Calculated properties

formula & symmetry & measured & theory & heat of formation [eV atom⁻¹] \\
\hline
rhombohedral sodium magnesium hydride (NaMgH3) & R-3c & NaMgH3 (Pnma): formation enthalpy = -145 kJ/mol (from hydrogen's equilibrium pressures) & r²SCAN & -0.3 \\
antiperovskite InLa3O & Pm-3m & - & r²SCAN+rVV10 & -1.6 \\
hexagonal AsCu2 & P-62m & - & r²SCAN & 0.1 \\
rhombohedral silver(I) orthoborate (Ag3BO3) & R32 & - & r²SCAN+rVV10 & -1.0 \\
defect chalcopyrite ZnGa2S4 & I-4 & - & r²SCAN+rVV10 & -0.9 \\
monoclinic O20Pb2SnTi7 & P2/c & - & r²SCAN+rVV10 & -2.8 \\
2H-molybdenum(IV) telluride & - & MoTe2 (P21/m): formation enthalpy = -84 kJ/mol (powder, 298.15 K, quoted from O'Hare and Hope) & r²SCAN+D4 & -0.3 \\
hexagonal CuScSn & P63mc & - & r²SCAN & -0.6 \\
2H-silver indium oxide & P63/mmc & - & r²SCAN+rVV10 & -1.3 \\
trigonal Ga3PtRh & P3m1 & - & r²SCAN & -0.6 \\
rhombohedral potassium metaantimonate (KSbO3) & R-3 & - & HSE06+D3 & -1.7 \\
tetragonal Cs3FO4W & I4/mcm & - & r²SCAN & -2.5 \\
orthorhombic AlGeY2 & Amm2 & - & GGA-PBE & -0.7 \\
tetragonal BaCsGe4Rh4 & P4/nmm & - & r²SCAN & -0.7 \\
hexagonal AuCoO2 & P63/mmc & - & r²SCAN & -0.9 \\
trigonal GaInS3 & P-3m1 & - & r²SCAN+rVV10 & -0.8 \\
monoclinic NO4PSr3 & C2/m & - & r²SCAN & -2.7 \\
1T-GeS2 & P-3m1 & GeS2 (P21/c): formation enthalpy = -125 kJ/mol (at 298 K, by fluorine bomb calorimetry) & r²SCAN+rVV10 & -0.3 \\
cubic Ru2Y & Fd-3m & - & GGA-PBE & -0.3 \\
trigonal Ba2CaF6 & P-3 & - & r²SCAN+rVV10 & -4.2 \\
orthorhombic beryllia (BeO) & Pbam & BeO (α, P63mc): formation enthalpy = -145.4 kcal/mol (298 K) & r²SCAN+rVV10 & -3.0 \\
Pd3Pb & Pm-3m & formation enthalpy = -118 kJ/mol (give or take 0.032, by direct synthesis calorimetry) & r²SCAN+rVV10 & -0.3 \\
monoclinic Ge2Li6O9Sn & C2/m & - & r²SCAN & -2.1 \\
rhombohedral Al3CoO6 & R3 & - & r²SCAN+U & -2.8 \\
Ba4AuGaSn2 & Amm2 & - & r²SCAN+rVV10 & -0.7 \\
orthorhombic strontium fluoride iodide (SrIF) & Pnma & - & r²SCAN & -3.1 \\
hexagonal AsBaPt & P-6m2 & - & r²SCAN & -1.1 \\
cubic caesium permanganate (CsMnO4) & F-43m & - & r²SCAN+U & -1.4 \\
tetragonal Na2Os5Rh4Ti8 & I4/mmm & - & r²SCAN+rVV10 & -0.7 \\
CsTlSnCl6 & F-43m & - & r²SCAN+rVV10 & -1.6 \\
monoclinic cadmium aluminum sulfide (CdAl2S4) & P21 & - & r²SCAN & -1.1 \\
orthorhombic Cs4O3Zn & Aea2 & - & r²SCAN & -1.3 \\